Zn7S2Te5 (R3m) by MACE-MPA-0 (machine-learned potential) (remark: without LO-TO splitting) => highest zone-center phonon frequency 280 cm-1
ZrPdAg (I4mm) by PBEsol+DMFT => largest lasting moment of a d shell in the paramagnet 0.018 μB, largest instantaneous moment of a d shell 0.776 μB, mass enhancement of the quasiparticles 1.005
ordered V3Al0.5Ga0.5 (P-4m2), (001) plane strained biaxially by -1.5%, remaining dimensions unchanged by DFT (PBEsol) (remark: doubtful) => energy relative to the unstrained cell 7.512 meV/atom
Nb3SnS6 (P6_322) by MACE-MPA-0 (machine-learned potential) => formation energy -1.05 eV/atom
NbV2C (Cmcm) by MS-B86bl (remark: doubtful: it includes the strain energy of another functional's geometry) => formation energy -0.40 eV/atom
TaTiPt10 (Pmmm), with the lattice vectors of TaTiIr10 by r2SCAN meta-GGA => mean distance to the nearest neighbour 2.699 Å, mean distance from the Pt site to its 12 nearest neighbours 2.746 Å
AgInSe2 (R-3m) by r2SCAN meta-GGA => volume 22.6 Å³/atom; vs experiment: AgInSe2 (I-42d): volume = 27.00 Å³/atom (diffraction)
Sc6GeTe4S (C2/m) by OFR2 => formation energy -1.32 eV/atom
C16H8F6O6S2 (P-1), at a pressure of 1.5 GPa by HSE06+D3 => longest distance from H to its first shell of neighbours 1.080 Å, change in volume -8.782 %
trigonal Se (P3121) by r2SCAN+D3(BJ) => lowest optical phonon at the zone centre (negative if imaginary) 107.0 cm⁻¹
CrRu8 (I4/mmm) by PET-OMat-S (machine-learned potential) => lowest optical phonon at the zone centre (negative if imaginary) 122.0 cm⁻¹
MgO (R3m) by HSE06 hybrid DFT => calculated smallest direct gap 5.247 eV, median energy of the optical transitions 11.58 eV; vs experiment: MgO (Fm-3m): band gap = 7.8 eV (direct)